formula & space group & system & theory & remark & result & experimental value \\
\hline
nickel monosilicide (NiSi) & Pmmn & (100) surface plane, 10.4-Å-thick slab & WC & - & near-Fermi-level density of states (DOS, window half-width ≈ 0.2 eV) 0.378 states/eV per atom & - \\
InGaAsSb & R3m & (11-20) surface, 4.4 Å film & DFT (LDA) & - & IP 5.16 eV & - \\
K2NaCl3 & P-3m1 & neutral Cl vacancy (next to 3 K and 3 Na), under -1.2% of biaxial strain in the (0001) plane ({111} on the underlying cubic axes), 24-atom cell, from the pure elements & PBE+D3(BJ) & doubtful: it includes the strain energy of another functional's geometry & E_f 4.78 eV & - \\
PdSe3Ta2Te3 & - & 2D slab & DFT (PBEsol) & doubtful & vacuum work function 4.65 eV & - \\
Mo6AlPt & Pm-3 & - & DFT (LDA) & - & near-Fermi-level density of states (DOS, window half-width ≈ 0.4 eV) 0.644 states/eV per atom; Voigt–Reuss–Hill shear modulus 126.9 GPa; Young's modulus (Voigt–Reuss–Hill average) 330.5 GPa; highest phonon frequency at q = 0 for the cell used in the calculation 336.3 cm⁻¹; Poisson's ratio from the Hill-averaged bulk and shear moduli 0.302; aggregate compressional wave velocity VP 6.351 km s⁻¹ & - \\
ordered Mg0.25Zn0.75O(11-20) slab & P3m1 & 4.9-Å-thick slab & MACE-MPA-0+D3(BJ) (machine-learned potential) & - & surface energy 1.38 J/m2 & - \\
CdHgZn2SeS3 & Pm & - & DFT (PBEsol) & - & electron band mass 0.07 m_e & - \\
RuIr2NiSi8 & Cmmm & Zn substituting for Ir, 1 in 4 & DFT (PBEsol) & - & energy of substitution 2.35 eV & - \\
N2ScY(010) slab & C2/m & 5.0-Å-thick slab & DFT (PBEsol) & - & surface energy 2.74 J/m2 & - \\
beta-molybdenum monoboride(001) slab & - & 4.6-Å-thick slab & CHGNet 0.3.0 (machine-learned potential) & - & surface energy 2.36 J/m2 & - \\
rorisite (CaClF) & P4/nmm & - & DFT (PBE) & - & a-axis length 3.906 Å; cell parameter along the c axis 6.965 Å & a = 3.89, c = 6.81 Å (X-ray diffraction) \\
NiPt3Si4 & Pm & - & DFT (PBEsol) & - & B0 194 GPa & - \\
Ge2Si2TiZr & C2 & - & optB86b-vdW & - & near-Fermi-level density of states (DOS, window half-width ≈ 0.2 eV) 0.350 states/eV per atom & - \\
CoGe2Pd & P2_1 & - & DFT (PBEsol) & - & a-axis length 4.771 Å; b 4.753 Å; cell parameter along the c axis 4.865 Å; volumetric mass density 9.351 g/cm^3; average nearest-neighbor distance 2.402 Å; angle β between the conventional lattice vectors a and c 90.47 deg & - \\
copper aluminum telluride (CuAlTe2) & R-3m & neutral point defect Cu_Al, calculated in a cell of 28 atoms & DFT (PBEsol) & - & near-Fermi-level density of states (DOS, window half-width ≈ 0.4 eV) 0.450 states/eV per atom & - \\
Ge5Si2C5 & Pm & - & SCAN & - & near-Fermi-level density of states (DOS, window half-width ≈ 0.4 eV) 0.076 states/eV per atom & - \\
CdP2S6Sn & R-3 & 2D slab, thickness of 3 layers & DFT (r2SCAN) & doubtful: it includes the strain energy of another functional's geometry & cleavage energy 0.03 J/m2 & - \\
ordered Si0.75Sn0.25 & P-4m2 & at a (001) biaxial strain of +1.6% & hybrid DFT (HSE06) & - & computed maximum gap around the Fermi energy 0.918 eV; computed HOMO-LUMO energy gap ΔEHL 0.918 eV & - \\
CdI4Pb & P3m1 & neutral point defect Cd_Pb, 24-atom cell, chemical potentials of the pure elements & revPBE+D3(BJ) & - & E_f 0.28 eV & - \\
beta-lead(II) fluoride(111) slab & - & 17.0-Å-thick slab & DFT (r2SCAN) & doubtful: it includes the strain energy of another functional's geometry & surface energy 0.25 J/m2 & - \\
GST124 (GeSb2Te4) & R-3m & (0001) surface plane, 12.9-Å-thick slab & DFT (PBEsol) & - & average nearest-neighbor distance 2.958 Å; separation of the film's two opposite outermost atomic planes 10.81 Å; smallest interatomic separation 2.943 Å & - \\
CNb2O & R-3m & neutral point defect V_Nb, calculated in a cell of 28 atoms & DFT (PBEsol) & - & near-Fermi-level density of states (DOS, window half-width ≈ 0.4 eV) 0.316 states/eV per atom & - \\
alpha-gallium(II) telluride & - & 2D slab, 1 ML & HSE06@PBE & - & IP 5.22 eV & GaTe (C2/m): ionisation energy 4.95 eV \\
Ge3NP7Sn3 & P-6 & - & DFT (PBEsol) & - & volumetric mass density 3.818 g/cm^3; average nearest-neighbor distance 2.252 Å; a-axis length 10.34 Å; cell parameter along the c axis 3.783 Å; mean bond length at the N site for 3-fold coordination 1.880 Å; mean bond length at the P site for 3-fold coordination 2.439 Å & - \\